First-principles data

When SrGdAu2Sb2 [P63/mmc] is calculated with r2SCAN+rVV10 (remark: the magnetic order is undecided), the net magnetic moment μ is 0.00 μ_B/atom.
When TlCoF6 [Fm-3m] is calculated with r2SCAN+U, the density is 4.67 g/cc.
We ran r2SCAN+U on NaFeO2 [R3] and found that its calculated VBM–CBM gap is 2.97 eV.
We ran DFT-r2SCAN on RuSiAt [P21/c] and found that its volume is 22.0 Å³/atom.
We ran r2SCAN+rVV10 on La4PdO7 [C2/m] and found that its volume is 15.3 Å³/atom. Experiment gives it a volume of 15.51 Å³/atom (diffraction).
When Co12Zn4C3 [P4/mmm] is calculated with DFT-r2SCAN, the density is 8.31 g/cc, the energy above the lowest-energy combination of other phases is 122 meV/atom, the E_coh per atom is 4.39 eV/atom and the electronic density of states at the Fermi level N(E_F) is 0.49 per eV per atom.
We ran DFT-r2SCAN on RbSb2O3Br [Fmm2] and found that its volume is 25.2 Å³/atom.
When BiThTe2 [P-3m1] is calculated with r2SCAN+rVV10, the volume is 39.1 Å³/atom.
We ran DFT-r2SCAN on LiTi3O2N2 [C2/m] and found that its density is 4.78 g/cc, its energy above the lowest-energy combination of other phases is 12 meV/atom, its E_coh per atom is 6.26 eV/atom and its electronic density of states at the Fermi level N(E_F) is 0.31 per eV per atom.
When BeH2 [I-43m] is calculated with DFT-r2SCAN, the net magnetic moment μ is 0.00 μ_B/atom.
When CsAgI2 [P4/nmm] is calculated with DFT-HSE06, the net magnetic moment μ is 0.00 μ_B/atom.
We ran DFT-r2SCAN on FeCuSb [P4/nmm] and found that its density is 8.37 g/cc, its energy above the lowest-energy combination of other phases is 45 meV/atom, its E_coh per atom is 3.66 eV/atom and its electronic density of states at the Fermi level N(E_F) is 0.38 per eV per atom.